crystal	space group	case	method	result	observed
cubic Li2GaInI6	Fm-3m, cubic	-	DFT (PBE)	density 3.777 g/cm³; mean distance to the nearest neighbour 3.221 Å; lattice constant a 11.91 Å; mean distance from the Ga site to its 6 nearest neighbours 2.981 Å	-
α-ZrSi	Pnma, orthorhombic	-	r2SCAN meta-GGA	density of states within about 0.2 eV of the Fermi level 0.237 states/eV per atom; shear modulus (Hill average) 99.16 GPa; Young's modulus (Hill average) 243.5 GPa; Poisson's ratio (Hill average) 0.228; longitudinal speed of sound in a polycrystal 7.082 km/s; transverse speed of sound in a polycrystal 4.204 km/s	-
orthorhombic CdZn3Te4	Amm2, orthorhombic	+2.4% uniaxial strain along [001], other dimensions held	bond-order (force field)	energy relative to the unstrained cell 3.329 meV/atom; uniaxial stress, positive in tension 1.515 GPa	-
orthorhombic K2AgVSe4	Fddd, orthorhombic	-1% biaxial strain in the (001) plane	DFT (PBEsol)	longest distance from V to its first shell of neighbours 2.303 Å; strain normal to the (001) plane 0.721 %	-
Hf2ZrSSe5	P3m1	-	PBE+D3(BJ)	energy of formation -1.4 eV per atom	-
tetragonal CdGeSe2	P4mm, tetragonal	on the lattice of CdSnSe2	DFT-LDA	calculated band gap 0.0 eV	-
orthorhombic SnSe	Cmcm, orthorhombic	-1.5% uniaxial strain along [100]	rVV10	volume 28 Å³ per atom	unstrained SnSe (Fm-3m): volume 27.27 Å³/atom (diffraction)
Pb3ZrTi2O9	Cmmm	at 1.5 GPa	DFT (PBEsol)	volume 13 Å³ per atom	-